DFT results

Calculations on HBr phase III with rVV10 yield a theoretical band gap of 4.17 eV. Calculations on Zn₄MgSe₂Te₃ (space group I4̄m2) with HSE06 yield a theoretical band gap of 2.08 eV. With HSE06, we obtain for Cd4HgS3Se2 (space group Imm2) a theoretical band gap of 1.40 eV. With DD-r2SCANH, we obtain for ZnScInSSe3 (space group P1) a theoretical band gap of 3.41 eV. With HSE06, we obtain for RbBrF2 (space group R-3m) (-0.75% biaxial strain in the (0001) plane) a theoretical band gap of 4.59 eV. Calculations on wurtzite GaP (space group P63mc) (-1.5% biaxial strain in the (11-20) plane) with HSE06 yield a theoretical band gap of 1.89 eV. Experiment gives GaP (P63mc) a band gap of 2.19 eV (nanostructure, film, 10 K, photoluminescence excitation). Calculations on vacancy-ordered double perovskite Rb2SnBr6 (space group Fm-3m) with DD-r2SCANH yield a theoretical band gap of 3.88 eV. Calculations on In₂PBi (space group P3m1) with BEEF-vdW yield a theoretical band gap of 0.00 eV. With vdW-DF-C09, we obtain for Pb₄SSe₂Te (space group R3m) a theoretical band gap of 0.50 eV. Calculations on ScTiZn4Al2 (space group P4/mmm) with r2SCAN+rVV10 yield a theoretical band gap of 0.00 eV. Calculations on SrPbSn2O6 (space group R3) with optB88-vdW yield a theoretical band gap of 2.37 eV. Calculations on MgPb₃Se₂Te₂ (space group R3m) with PBEsol yield a theoretical band gap of 0.42 eV. With rVV10, we obtain for MoWSe₄ (space group R3m) (on the lattice of WMoS4) a theoretical band gap of 0.61 eV. Measurements on Mo0.5W0.5Se2 (monolayer, P63/mmc) find an optical gap of 1.63 eV (monolayer, 12 K, photoluminescence). With HSE03, we obtain for GaZr₄SiC₂ (space group P6̄m2) a theoretical band gap of 0.00 eV. Calculations on Au₃Si (space group P6₃/mmc) with HSE06 yield a theoretical band gap of 0.00 eV. With r2SCAN, we obtain for BiRb₂CsF₆ (space group R3) a theoretical band gap of 5.30 eV. With PBEsol+DMFT, we obtain for V₂TiScP₂ (space group I4mm) (on the lattice of ScZrV2P2) a theoretical band gap of 0.00 eV. Calculations on CuIrZr (space group Cmcm) with HSEsol+SOC yield a theoretical band gap of 0.00 eV. With HSE06, we obtain for PbRhHfLi (space group F4̄3m) a theoretical band gap of 1.62 eV. Calculations on Sn3GeRuP4 (space group P1) with HSE06 yield a theoretical band gap of 1.42 eV. Calculations on Al₃MoTi₄ (space group I4/mmm) with HSE06 yield a theoretical band gap of 0.00 eV. Calculations on Mg₄Te₃S (space group Cm) with DD-r2SCANH yield a theoretical band gap of 3.48 eV. Calculations on K2NiSe2 (space group Immm) with HSE06 yield a theoretical band gap of 2.02 eV. Calculations on GaInSb₂ (space group P4̄m2) (2 + 2 superlattice) with PBEsol yield a theoretical band gap of 0.00 eV. Experiment gives Ga0.5In0.5Sb (alloy, F-43m) a band gap of 0.43 eV.